Calculated properties

Within r²SCAN, NaAuSe (space group I4/m) is found to have an atomic volume of 30 Å^3/atom.
When MnCr2S4 (Fd-3m) is measured, the volume is 18.45 Å³/atom (diffraction). thiospinel manganese thiochromite was studied in HSE, where its atomic volume equals 19 Å^3/atom.
Within r²SCAN+rVV10, Ruddlesden–Popper Ba₃Zr₂O₇ is found to have an atomic volume of 16 Å^3/atom.
Pb₂SnF₆ (space group Cm) was studied in r²SCAN, where its atomic volume equals 18 Å^3/atom.
Tl₂CuPdCl₆ (space group P2₁/m) was studied in r²SCAN+rVV10, where its atomic volume equals 26 Å^3/atom.
K₂H₄Si₃B₂O₁₂ (space group Fdd2) was studied in r²SCAN+rVV10, where its atomic volume equals 11 Å^3/atom.
CsNa₃SiO₄ (space group P1̄) was studied in r²SCAN, where its atomic volume equals 15 Å^3/atom.
Cs2LiCrI6 (space group P-3m1) was studied in r²SCAN+rVV10, where its atomic volume equals 38 Å^3/atom.
Within r²SCAN+rVV10, actinium(III) sulfide (space group Pnma) is found to have an atomic volume of 28 Å^3/atom.
ZnSiP2 (space group Pna21) was studied in HSEsol, where its atomic volume equals 19 Å^3/atom.
Li₂ZnF₄ (space group Fd3̄m) was studied in r²SCAN, where its atomic volume equals 10 Å^3/atom.
HfWOs (space group Cmmm) was studied in GGA-PBE, where its atomic volume equals 17 Å^3/atom.
As measured, BaThO3 (Pm-3m) has a volume of 17.98 Å³/atom (diffraction). cubic barium thorate was studied in r²SCAN, where its atomic volume equals 19 Å^3/atom.
SrPbO₂ (space group Cm) was studied in r²SCAN+rVV10, where its atomic volume equals 17 Å^3/atom.
Rb₂PdAs₂ (space group Cmcm) was studied in r²SCAN, where its atomic volume equals 31 Å^3/atom.
Within r²SCAN, Ba2CoH5 (space group I4mm) is found to have an atomic volume of 15 Å^3/atom.